With HSE06, we obtain for the RbAu$_2$AsS$_4$ (010) surface (I222) (11.8 Å film) a theoretical band gap of 2.70 eV.
Calculations on the Ba$_2$GeNAs (010) surface (P2$_1$/m) (10.4 Å film) with HSE06 yield a theoretical band gap of 0.69 eV.
Calculations on the Sc$_2$HfIr$_2$ (11-20) surface (P-3m1) (4.5 Å film) with HSE06 yield a theoretical band gap of 0.00 eV.
With BEEF-vdW, we obtain for the (010) surface of CdHgSeTe (Pmc21) (7.7 Å film) a theoretical band gap of 0.87 eV.
Calculations on the (010) surface of TaRhGe (Pnma) (5.7 Å film) with r²SCAN yield a theoretical band gap of 0.00 eV.
Calculations on the (110) surface of In2PAs (P4/mmm) (13.9 Å film) with HSE06 yield a theoretical band gap of 0.00 eV.
Calculations on the Sr$_2$PtNiO$_6$ (11-20) surface (R-3) (8.3 Å film) with r²SCAN yield a theoretical band gap of 0.00 eV.
Calculations on SnSiO$_4$ (Pc) with PBE0@PBE yield a theoretical band gap of 5.38 eV.
Calculations on the Zr$_4$TiZn$_5$ (110) surface (P4/mmm) (4.6 Å film) with r²SCAN yield a theoretical band gap of 0.00 eV.
Calculations on the CaPd$_4$In$_2$ (100) surface (P4$_2$/mnm) (7.8 Å film) with optB88-vdW yield a theoretical band gap of 0.00 eV.
As measured, CdZn4S5 (alloy, F-43m) has a band gap of 3.25 eV (film, 190 nm, optical absorption). Calculations on CdZn4S5 (Imm2) with r²SCAN+D4 yield a theoretical band gap of 2.36 eV.
Calculations on the (010) surface of Ti3Mo5 (C2/m) (9.0 Å film) with HSE06 yield a theoretical band gap of 0.00 eV.
With HSE06, we obtain for TiCuGeSi (P4/nmm) a theoretical band gap of 0.00 eV.
With PBEsol, we obtain for a (110) film of TiRu2Ge (about 8 Å thick, with Si for the outermost Ge) a theoretical band gap of 0.00 eV.
With HSEsol, we obtain for CdZnGe$_2$As$_4$ (I-4) a theoretical band gap of 0.81 eV.
Experiment gives bulk Ca3N2 (α, anti-bixbyite, Ia-3) a band gap of 1.55 eV. Calculations on the beta-calcium nitride (10-10) surface (5.3 Å film) with PBEsol yield a theoretical band gap of 0.00 eV.